crystal	space group	case	expt.	theory	incompressibility [GPa]
tetragonal AgHg2AlS4	No. 121	-	-	PBEsol	66
ZrTiZn	I4mm	-	-	PBEsol	112
HfZr2S3Se3	P3m1	-	-	HSE06+D3(BJ)	45
trigonal Mo3IrCuAl3	No. 156	-	-	PET-OMAD-S (machine-learned potential)	172
rhombohedral Ca2CuZn3	No. 166	-	-	PBEsol	59
cubic Zr2RhZn	No. 225	-	-	PBEsol	146
HfAuIn	F-43m	-	-	PBEsol	126
tetragonal ZnSc2GeN4	No. 82	-	-	PET-MAD-S 1.6 (machine-learned potential)	156
InMnVBr6	P312	-	-	r²SCAN	21
W2IrPt	Cmmm	-	-	r²SCAN	341
Mg4ZnS4Se	R3m	-	-	MACE-MPA-0 (machine-learned potential)	56
monoclinic PbCdSn2Te4	No. 12	-	-	PET-OMat-S (machine-learned potential)	40
monoclinic Sb2STeSe	No. 10	-	-	vdW-DF2	26
chalcopyrite CuGaTe2	-	-	bulk modulus 44 GPa (chalcopyrite)	PBEsol	56
SrCu2SiAs	I4mm	-	-	PBEsol	88
cubic VMo3	No. 225	-	-	PBEsol	263
monoclinic Cu2TiS3	No. 12	-	-	PBEsol	68
hexagonal AgCu6In	No. 187	-	-	PBEsol	140
triclinic Cs3KGaI5	No. 1	-	-	r²SCAN	8
orthorhombic Ta6Te3S	No. 38	-	-	rVV10	63
rhombohedral Hg2Zn3S2Te3	No. 160	-	-	PET-OMAD-S (machine-learned potential)	51
hexagonal YTaN2	No. 194	-	-	HSE06	268
Ti6GaSn2	P-62m	-	-	PET-MAD-S 1.6 (machine-learned potential)	110
NbVN2	Pmc21	-	-	SevenNet-0 (machine-learned potential)	301
tetragonal Cd8Al	No. 139	-	-	PBEsol	61
rhombohedral BaTiO3	-	at 4 GPa	BaTiO3 (rhombohedral perovskite, R3m): bulk modulus 124 GPa (175 K, high-pressure neutron powder diffraction)	PET-OMAD-S (machine-learned potential)	137
monoclinic BeCuGaSe3	No. 8	-	-	PBEsol	73
trigonal CsLaTe2O8	No. 164	-	-	MACE-MPA-0 (machine-learned potential)	17
tetragonal Al5P2As3	No. 119	-	-	GFN1-xTB (tight binding)	69
rhombohedral BaNiBr6	No. 166	-	-	PET-OMAD-S (machine-learned potential)	26
cubic Ca8CoPt	No. 225	-	-	MACE-MPA-0 (machine-learned potential)	25
trigonal InGa2Al3Se3S3	No. 157	-	-	PET-MAD-S 1.6+D3(BJ) (machine-learned potential)	32